{"formula": "ScAlGe", "sg": "P21/m", "xc": "DFT-HSE06", "volume [Å³/atom]": 17.9}
{"formula": "pyrite-type TiO2", "sg": "Pa-3", "measured": "TiO2 (P42/mnm): volume 10.39 Å³/atom (diffraction)", "xc": "SevenNet-l3i5 (machine-learned potential)", "volume [Å³/atom]": 9.8}
{"formula": "LaPd5Sn2", "sg": "I4/mmm", "xc": "DFT-PBEsol", "volume [Å³/atom]": 18.0}
{"formula": "MgCd2Se2Te", "sg": "Imm2", "xc": "DFT-r2SCAN", "volume [Å³/atom]": 30.1}
{"formula": "BaSrBiAsO6", "sg": "R3", "xc": "DFT-HSE06", "volume [Å³/atom]": 14.0}
{"formula": "B3As2Sb", "sg": "I-4m2", "xc": "rMS-RPBEl", "volume [Å³/atom]": 15.4}
{"formula": "ZrMoC", "sg": "P31m", "xc": "PET-OMat-S (machine-learned potential)", "volume [Å³/atom]": 14.5}
{"formula": "Al4AsSbBi2", "sg": "P2/m", "case": "at 0.5 GPa", "xc": "DFT-PBEsol", "volume [Å³/atom]": 22.8}
{"formula": "Pb4ZnTeSe4", "sg": "I4/m", "xc": "DFT-r2SCAN", "volume [Å³/atom]": 28.6}
{"formula": "Cd4S3Te", "sg": "Cm", "case": "-1.5% uniaxial strain along [100]", "xc": "r²SCAN+rVV10", "volume [Å³/atom]": 27.1}
{"formula": "YTiPO", "sg": "P4/nmm", "xc": "DFT-PBEsol", "volume [Å³/atom]": 16.2}
{"formula": "VPSe", "sg": "Immm", "xc": "SevenNet-0 (machine-learned potential)", "volume [Å³/atom]": 15.3}